First-principles data

[PET-OMat-S (machine-learned potential)] KCdWNbO6 in F-43m, cubic: Voigt–Reuss–Hill shear modulus = 67.68 GPa, polycrystalline Young's modulus (Hill) = 179.3 GPa, C11 = 303.8 GPa, C12 = 103.9 GPa, C44 = 51.89 GPa, Voigt-Reuss-Hill Poisson ratio ν_VRH = 0.325
[DFT (PBE)] ordered SnS0.5Se0.5 in P4/mmm, tetragonal, ε_[100] = +1.6%, uniaxial: mean atomic volume = 27 Å^3/atom
[PET-MAD-S 1.6 (machine-learned potential)] YAlInN3 in P3m1, trigonal: mean atomic volume = 12 Å^3/atom
[r2SCAN+D3(BJ)] TaWSSe3 in Pm: mean atomic volume = 21 Å^3/atom
[DFT (PBEsol)] ZrSe in P63/mmc, on the lattice of ZrTe: wavenumber of the lowest-lying optical phonon at the Brillouin zone centre (negative if imaginary) = 115.5 cm-1
[DFT (PBE)] InNaSe in P4/mmm, tetragonal: formation enthalpy = -0.5 eV atom⁻¹
[GFN1-xTB (tight binding)] Ge: mean atomic volume = 24 Å^3/atom [experiment: volume 22.64 Å³/atom (298 K, diffraction)]
[MACE-MPA-0 (machine-learned potential)] LiAlHf2O6 in Pmm2, orthorhombic (remark: without LO-TO splitting): top zone-centre optical mode = 824 cm-1
[DFT (PBEsol)] ordered Mo0.5W0.5 in Cmm2, orthorhombic: mean atomic volume = 16 Å^3/atom
[DFT-LDA] SrSc2ZrO6 in R32: formation enthalpy = -3.6 eV atom⁻¹
[HSE06@PBE] orthorhombic CaCl2 in Pnnm, orthorhombic: calculated Eg^dir = 7.200 eV [experiment: band gap 10.5 eV (single crystal, XPS and quantum yield)]
[DFT (PBEsol)] ordered Cs0.6Rb0.4Br0.4I0.6 in I4/mmm, tetragonal, uniaxial [001] strain of +2.4%, laterally clamped: average nearest-neighbour interatomic distance = 3.640 Å, minimum first-shell distance around Rb = 3.596 Å, first-shell Rb bond distance (max.) = 3.901 Å
[rSCAN] AlB4As5 in R3m (remark: doubtful: the gap is so narrow that the bands may be crossed or inverted): calculated Eg = 0.1 eV
[DFT-LDA] Pd3Cu3Sb2 in Pmm2, orthorhombic, using the Ag3Cu3Sb2 cell parameters: average nearest-neighbour interatomic distance = 2.641 Å, mean radius of the first coordination shell around the palladium site = 2.839 Å
[LDA (VWN)] BaHI in P4/nmm: effective mass of electrons = 0.45 mₑ
[GW (G0W0 from PBE)] YTaO4 in P-4m2, tetragonal: calculated Eg = 3.6 eV [experiment: YTaO4 (P2/c): optical gap 5.1 eV (at an unstated temperature, from absorption and luminescence, on a powder)]